First-principles data

Sr3Nb2S7 (C2/m) by PET-OMat-S (machine-learned potential) → formation enthalpy -1.44 eV/atom
ScIn2AlO6 (R3), +1% uniaxial strain along [0001] by MACE-MPA-0 (machine-learned potential) → strain-induced change in total energy 0.708 meV per atom, uniaxial stress (tension positive) 1.968 GPa
MgCo6Si4Ge2 (P3m1), +2% biaxial strain in the (0001) plane by SevenNet-l3i5 (machine-learned potential) → average volume per atom 12.8 Å³/atom
Ba3Si (P6_3/mcm) by PBE+D3(BJ) → formation enthalpy -0.05 eV/atom
BaTeO3 (P21/m) by PBEsol → average volume per atom 18.3 Å³/atom [lab value: volume 18.76 Å³/atom (diffraction)]
GeSb2SeTe3, 2D sheet, -2.4% biaxial strain in its plane by PBEsol (remark: doubtful) → conduction-band effective mass 0.23 m0
Sn2GeSiO8 (Pmmm) by LDA → conduction-band effective mass 0.19 m0
TaW3C2 (P63/mmc), at 12 GPa by CHGNet 0.3.0 (machine-learned potential) → average volume per atom 12.4 Å³/atom
Ag2AlGaTe4 (I-4) by PBEsol → formation enthalpy -0.20 eV/atom
Ti2Ga2SnGe (P4mm), -2.4% biaxial strain in the (001) plane by PBE → DOS within ~0.2 eV of EF 0.548 states/eV per atom
NbTi3Si4 (Pmmm), -2.4% biaxial strain in the (001) plane by PET-OMat-S (machine-learned potential) → average volume per atom 14.6 Å³/atom
Ba2BiSbS6 (C2/m), +4.5% uniaxial strain along [100] by PBE → average volume per atom 28.0 Å³/atom
WSi3O8 (C2) by PBE (remark: doubtful: a missing or small moment may come from starting with too little spin, or none) → formation enthalpy -2.26 eV/atom
MoCoIr (Imma) by SevenNet-l3i5 (machine-learned potential) → average volume per atom 13.8 Å³/atom
Ge2Sb2Se2Te3 (Cm), -1.2% biaxial strain in the (001) plane by PBEsol → lattice parameter a 12.91 Å, unit-cell edge length b 5.768 Å, unit-cell parameter c 9.211 Å, theoretical density 6.248 g/cm³, mean nearest-neighbor separation 2.734 Å, distance from antimony to the closest atom in its first coordination shell 2.822 Å
SrBaF4 (P4/mmm) by PBEsol → modulus of rigidity (Hill average) 29.25 GPa, Hill-averaged Young's modulus 76.51 GPa, elastic modulus C11 103.0 GPa, elastic modulus C12 46.57 GPa, elastic modulus C13 46.34 GPa
FeO (Fm-3m), started as rocksalt by BLYP → magnetic moment per atom 2.00 μB per atom
B2 WMo (Pm-3m) by PBE → DOS within ~0.2 eV of EF 0.522 states/eV per atom, ⟨vF⟩ 6.226 10⁵ m/s, directionally averaged bare plasma frequency 7.346 eV, orientationally averaged ρλ figure of merit 7.321 10⁻¹⁶ Ω m²
Ta6O13 (C2/m), +1.6% biaxial strain in the (001) plane by PBEsol → DOS within ~0.4 eV of EF 0.269 states/eV per atom, strain-induced change in total energy 8.847 meV per atom, mean in-plane stress σ∥ (positive = tensile) 6.343 GPa
Sr2ZrTaO6 (P4/mmm) by MACE-MPA-0 (machine-learned potential) → average volume per atom 14.0 Å³/atom
Zr3TiC4 (Pm-3m) by PBEsol → DOS within ~0.2 eV of EF 0.143 states/eV per atom
B2NP (P-6m2), at 1 GPa by GFN1-xTB (tight binding) (remark: doubtful: it relaxed to a cell whose proportions differ from the given one's by over 8%) → hole effective mass mh* harmonically averaged over directions 0.206 m0
HfZrN2 (Pmmn), -2% biaxial strain in the (001) plane by r2SCAN → longest Hf bond length in the first coordination shell 2.249 Å, strain component in the direction normal to (001) 1.076 %
Na3PS2Se2 (Cc), Cc order by LAK (remark: doubtful: the cells may differ in a second way, such as a distortion that only some of them made, so their differences needn't come from the stated change) → conduction-band effective mass 0.59 m0
GaSe, 2D sheet by PBEsol → ionization potential (IP) 5.85 eV
trigonal Se, +3.6% biaxial strain in the (11-20) plane by PBE+D3(BJ) → lattice parameter a 4.138 Å, unit-cell parameter c 5.321 Å, theoretical density 5.165 g/cm³, mean nearest-neighbor separation 2.448 Å, distance from selenium to the closest atom in its first coordination shell 2.441 Å, longest Se bond length in the first coordination shell 2.462 Å [lab value: unstrained Se (grey hexagonal, P3121): a = 4.366, c = 4.959 Å; unstrained Se (metallic, P3121): density 4.79 g/cm³ (298 K)]
W2AuAl5 (P4/mmm), +1% biaxial strain in the (001) plane by PBE → lattice parameter a 3.934 Å, unit-cell parameter c 8.244 Å, theoretical density 9.106 g/cm³, mean nearest-neighbor separation 2.781 Å, distance from gold to the closest atom in its first coordination shell 2.781 Å, longest Au bond length in the first coordination shell 2.820 Å
MnZn3SeTe3 (Amm2), at 2 GPa by BLYP → magnetic moment per atom 0.62 μB per atom
zinc-blende InBi by LDA → average volume per atom 37.2 Å³/atom [lab value: InBi (P4/nmm): volume 29.88 Å³/atom (diffraction)]
Hf2SnSiO8 (P-1), -1% biaxial strain in the (010) plane by PBEsol → strain-induced change in total energy 2.927 meV per atom, mean in-plane stress σ∥ (positive = tensile) -3.956 GPa
CoNiSi4 (R-3m), +1% biaxial strain in the (0001) plane by r2SCAN → strain component in the direction normal to (0001) -0.605 %
Ba2MnSnO6 (P-3m1), -0.5% uniaxial strain along [0001] by MACE-MPA-0 (machine-learned potential) → average volume per atom 15.6 Å³/atom